Computed values

Within PBEsol, ordered Sn0.25Si0.25Ge0.5 [C2/m, no. 12] is found to have a volume of 24.7 Å³/atom.

Within OFR2, PtAl5 [P-3m1] is found to have a volume of 15.6 Å³/atom.

La3N2S [C2/m, no. 12] was studied in PBEsol, where its volume equals 20.1 Å³/atom.

Within SCAN, In2SbSe [P4/mmm, no. 123] is found to have a volume of 26.1 Å³/atom.

Within HSE06, In3SnGe2Sb3 [R3, no. 146] is found to have a volume of 27.3 Å³/atom.

AlVO4 [F-43m, no. 216] was studied in LDA, where its volume equals 20.5 Å³/atom.

Co2PtPdSi2 [P4mm, no. 99] was studied in vdW-DF3-opt1, where its volume equals 12.5 Å³/atom.

W2Mo2Si7Ge [I4mm, no. 107] (P = 3 GPa) was studied in PET-MAD-S 1.6 (machine-learned potential), where its volume equals 13.3 Å³/atom.

HfAuIn [F-43m, no. 216] (+1% biaxial strain parallel to (001)) was studied in MS0, where its volume equals 21.9 Å³/atom.

YScIn2N4 [P4/mmm] was studied in HSE06, where its volume equals 12.8 Å³/atom.

Within HSE06, ordered Ge0.5Si2.5C [Pmm2, no. 25] is found to have a volume of 14.8 Å³/atom.

BaCaSb2N2 [P-4m2, no. 115] was studied in PET-MAD-S 1.6 (machine-learned potential), where its volume equals 22.1 Å³/atom.

Sb2AsBi9 [P1, no. 1] was studied in r2SCAN+rVV10, where its volume equals 33.8 Å³/atom.

Within Stillinger-Weber (force field), Hg2SeS [P-4m2] is found to have a volume of 26.6 Å³/atom.

Within r²SCAN, MgZrIrCo [F-43m, no. 216] (+1.5% biaxial strain parallel to (110)) is found to have a volume of 15.8 Å³/atom.

Within HSE06, PtPdZn [I4mm, no. 107] is found to have a volume of 14.4 Å³/atom.

rock-salt TiN [Fm-3m] was studied in GFN1-xTB (tight binding), where its volume equals 9.2 Å³/atom. In the lab, it shows a volume of 9.51 Å³/atom (diffraction).

CsScMnCl6 [P312, no. 149] was studied in r2SCAN+rVV10, where its volume equals 31.4 Å³/atom.

HfNbTa2Ge2 [Cmcm] was studied in GAM, where its volume equals 17.7 Å³/atom.

ordered Ba2Sb0.5P0.5 [Cmcm, no. 63] was studied in PET-MAD-S 1.6 (machine-learned potential), where its volume equals 39.1 Å³/atom.

TiW3S6Te2 [P3m1] was studied in rVV10, where its volume equals 20.7 Å³/atom.

Within EAM (force field), Pd5Au [P4/mmm, no. 123] is found to have a volume of 15.1 Å³/atom.

Within LDA, Sr2PtZn [Amm2, no. 38] is found to have a volume of 26.2 Å³/atom.

2H-MoTe2 [P63/mmc] (+2% uniaxial strain along [0001]) was studied in rVV10, where its volume equals 27.0 Å³/atom. Experiment gives unstrained MoTe2 (P63/mmc) a volume of 24.96 Å³/atom (diffraction).